Simulation summary

lithium fluoride (LiF) / DFT (PBE) / volume 8.4 Å³ per atom [experiment: volume = 8.17 Å³/atom (diffraction)]
HfPbSi$_{4}$N$_{8}$ (space group P1) / DFT (PBE) / volume 11.5 Å³ per atom
Ba2InTaO6 (space group P4/mmm) / MACE-MPA-0 (machine-learned potential) / volume 14.9 Å³ per atom
VCo3 (space group I4/mmm) / DFT (PBEsol) / volume 10.7 Å³ per atom [experiment: VCo3 (P6/mmm): volume = 11.21 Å³/atom (diffraction)]
AuCuSn2 (space group P-3m1) / DFT (PBE) / volume 21.5 Å³ per atom
vanadium disulfide (VS$_{2}$) (space group P-3m1) / DFT-LDA / volume 15.5 Å³ per atom
L12 FeNi$_{3}$ (space group Pm-3m) / MEAM (force field) / volume 11.2 Å³ per atom [experiment: volume = 11.14 Å³/atom (diffraction)]
ordered TaAs$_{0.25}$P$_{0.75}$ (space group Cm) / DFT (PBE) / volume 16.3 Å³ per atom
Mo$_{3}$InSe$_{3}$ (molybdenum indium selenide) (space group P6$_{3}$/m) / PET-MAD-S 1.6 (machine-learned potential) / volume 23.1 Å³ per atom
t-tellurium / PET-MAD-S 1.6 (machine-learned potential) (remark: doubtful: it relaxed to a cell whose proportions differ from the given one's by over 8%) / volume 36.5 Å³ per atom [experiment: volume = 34.00 Å³/atom (diffraction)]
Hf4Zr2CN5 (space group Cm) / PET-OMat-S (machine-learned potential) / volume 12.0 Å³ per atom
ordered MgZnSn$_{0.5}$Si$_{0.5}$O$_{4}$ (space group Imm2) / vdW-DF-cx / volume 10.8 Å³ per atom
alpha-spodumene (LiAlSi$_{2}$O$_{6}$) / SevenNet-0 (machine-learned potential) / volume 10.1 Å³ per atom [experiment: volume = 9.73 Å³/atom (293 K, diffraction)]
LiCuO$_{2}$ (lithium copper oxide) (space group C2/m) / DFT (PBE) / volume 9.8 Å³ per atom
wolframite-type scandium tantalate (space group P2/c) / MACE-MPA-0+D3(BJ) (machine-learned potential) / volume 11.8 Å³ per atom
CoNiSi$_{2}$ (cobalt nickel silicide) (space group Pmn2$_{1}$) / DFT (PBE) / volume 12.0 Å³ per atom
NaSrP (sodium strontium phosphide) (space group P-62m) / DFT (PBE) / volume 25.7 Å³ per atom
Ga3AlO6 (space group R3) / DFT (PBEsol) / volume 9.4 Å³ per atom
W$_{2}$MoS$_{6}$ (tungsten molybdenum sulfide) (space group Cm) / r2SCAN+D3(BJ) / volume 17.9 Å³ per atom
indium(III) oxide (In$_{2}$O$_{3}$) (space group C2/m) / SevenNet-0 (machine-learned potential) / volume 13.8 Å³ per atom [experiment: In2O3 (R-3c): volume = 12.61 Å³/atom (diffraction)]
Heusler ZrCo2Sn (space group Fm-3m) / PET-OMat-S (machine-learned potential) / volume 15.6 Å³ per atom [experiment: volume = 15.13 Å³/atom (diffraction)]
BaPbTi$_{2}$O$_{6}$ (barium lead titanium oxide) (space group R3m) / DFT (PBE) / volume 13.2 Å³ per atom
TaNbSi2C4 (space group P-42m) / PET-OMat-S (machine-learned potential) / volume 12.4 Å³ per atom
carbon (C) (space group Fd-3m) / DFT-LDA / volume 5.6 Å³ per atom [experiment: volume = 5.67 Å³/atom (283 K, diffraction)]